tetragonal Ca2GaTaO6 (I4/m) was studied in DFT-PBEsol, where its volume equals 11.5 Å³ per atom.

Within DFT-PBEsol, K3FeO4 (I4/mmm) is found to have a volume of 17.2 Å³ per atom. Measurements on K3FeO4 (Pnma) find a volume of 17.15 Å³/atom (diffraction).

Within rVV10, triclinic Sn4SeS5Te2 (P1) is found to have a volume of 26.6 Å³ per atom.

Within HSE12s, cubic TiNiAgAl (F-43m) is found to have a volume of 14.4 Å³ per atom.

Within rev-vdW-DF2, TaPtS2Se2 (P2/m) is found to have a volume of 20.9 Å³ per atom.

Within DFT (r2SCAN), rhombohedral Pb2Zn3Se3Te2 (R3m) (at 1 GPa) is found to have a volume of 30.0 Å³ per atom.

Within OFR2, Hg2Ga3AlIn2 (Immm) is found to have a volume of 21.4 Å³ per atom.

triclinic BaSr2MgTe4 (P-1) was studied in hybrid DFT (HSE06), where its volume equals 36.1 Å³ per atom.

orthorhombic Ca4N2Se (Cmcm) was studied in hybrid DFT (HSE06), where its volume equals 19.8 Å³ per atom.

Within DFT-PBEsol, YCu2As2 (P-3m1) is found to have a volume of 18.0 Å³ per atom.

Within HSE06+D3(BJ), rhombohedral CS14 (R-3m) (at 4.5 GPa) is found to have a volume of 20.2 Å³ per atom. In experiments on CS14 (R-3m) at ambient pressure, the volume is 25.30 Å³/atom (diffraction).

C6N6O3 (P21) (+1.5% biaxial strain in the (001) plane) was studied in r²SCAN+D3(BJ), where its volume equals 13.1 Å³ per atom.

trigonal CsKCd2As2 (P3m1) was studied in DFT (r2SCAN), where its volume equals 35.7 Å³ per atom.

Within PET-OMat-S (machine-learned potential), monoclinic MgHf2N (C2/m) is found to have a volume of 17.3 Å³ per atom.

Within DFT (r2SCAN), Bi2RuScO6 (P4/mmm) is found to have a volume of 12.8 Å³ per atom.

BiSbP2Te6 (Cm) (-4.5% biaxial strain in the (100) plane) was studied in vdW-DF3-opt1, where its volume equals 28.5 Å³ per atom.

CoRuNiSi6 (P3m1) was studied in DFT-PBEsol, where its volume equals 13.4 Å³ per atom.

Within DFT-PBEsol, orthorhombic BAl4NAs4 (Imm2) is found to have a volume of 18.4 Å³ per atom.

Within DFT-PBEsol, monoclinic HfTaNbWC4 (Cm) (-1.5% uniaxial strain along [001]) is found to have a volume of 10.9 Å³ per atom.

Within DFT-PBEsol, monoclinic IrRhSi2 (P2_1/m) (-1% biaxial strain in the (010) plane) is found to have a volume of 13.8 Å³ per atom.

Within PET-OMat-S (machine-learned potential), Ru3Co4Ag (Cm) is found to have a volume of 12.9 Å³ per atom.

Within DFT-PBEsol, tetragonal Sr2Pd4ZnPb3 (P-4m2) is found to have a volume of 23.3 Å³ per atom.

monoclinic K2PbZn2S4 (C2/m) was studied in SevenNet-l3i5 (machine-learned potential), where its volume equals 26.2 Å³ per atom.

orthorhombic Ag2Cu4Pt (Imm2) (+1.2% uniaxial strain along [100]) was studied in PET-OMAD-S (machine-learned potential), where its volume equals 13.5 Å³ per atom.

Within MACE-MPA-0 (machine-learned potential), monoclinic Pt2TiTeSe5 (Cm) (remark: doubtful: it relaxed to a cell whose proportions differ from the given one's by over 8%) is found to have a volume of 24.7 Å³ per atom.

Within hybrid DFT (HSE06), AgBa2Fe2N3 (Cc) is found to have a volume of 18.3 Å³ per atom.

triclinic LiCuGeSe3 (P1) was studied in DFT (r2SCAN), where its volume equals 22.3 Å³ per atom.

hexagonal AgHgAl2O4 (P-6m2) was studied in MACE-MPA-0 (machine-learned potential), where its volume equals 12.2 Å³ per atom.

monoclinic Sn2GeZnO4 (Pm) was studied in r²SCAN+rVV10, where its volume equals 16.9 Å³ per atom.

monoclinic MnAsS4 (C2/m) (spins parallel) was studied in r²SCAN+rVV10, where its volume equals 19.2 Å³ per atom.

Within PET-OMat-S (machine-learned potential), tetragonal Mg2SnSiN4 (I-42m) is found to have a volume of 12.4 Å³ per atom.

orthorhombic NaHCl2 (Pnnm) (+1.5% uniaxial strain along [010]) was studied in hybrid DFT (HSE06), where its volume equals 21.6 Å³ per atom.